First-principles data

monoclinic Pb2HfRuO6 in C2/m, #12 by SevenNet-0 (machine-learned potential) => K_0 167 GPa
Ruddlesden–Popper Ba3Sn2O7 by PBE => K_0 109 GPa
rutile SnO2 by rigid-ion Morse (force field) => K_0 214 GPa [experiment: bulk modulus 212.3 GPa (cassiterite (rutile structure), 298 K, adiabatic)]
TaW in Pm-3m by PBE => K_0 247 GPa
trigonal In4TeSe2S in P3m1, #156 by r2SCAN+rVV10 => K_0 27 GPa
cubic SrHfO3 in Pm-3m by PBE => K_0 161 GPa
rhombohedral SnSb7 in R3m, #160 by r2SCAN+D3(BJ) => K_0 38 GPa
TaSi3C4 in Cm by PET-OMAD-S (machine-learned potential) => K_0 208 GPa
trigonal ScCu2AlO4 in P312, #149 by SevenNet-0 (machine-learned potential) => K_0 138 GPa
monoclinic CSi3O8 in C2/m, #12 by SevenNet-l3i5 (machine-learned potential) (remark: doubtful: it relaxed to a cell whose proportions differ from the given one's by over 8%) => K_0 144 GPa
trigonal HfSSe in P3m1, #156 by rev-vdW-DF2 => K_0 36 GPa
cubic WMoO6 in Fm-3m, #225 by PET-OMat-S (machine-learned potential) => K_0 205 GPa
trigonal Mg2Cd4Se3Te3 in P3m1, #156 by PET-OMAD-S (machine-learned potential) => K_0 42 GPa
PtP2 in P-3m1 by PBE+D3(BJ) => K_0 159 GPa
cubic Ge in Fm-3m, #225 by PET-OMat-S (machine-learned potential) => K_0 74 GPa [experiment: Ge (Fd-3m): bulk modulus 74 GPa (ultrasonic transit times to 6 GPa)]
hexagonal AlNbC2 in P-6m2, #187 by MACE-MPA-0 (machine-learned potential) => K_0 185 GPa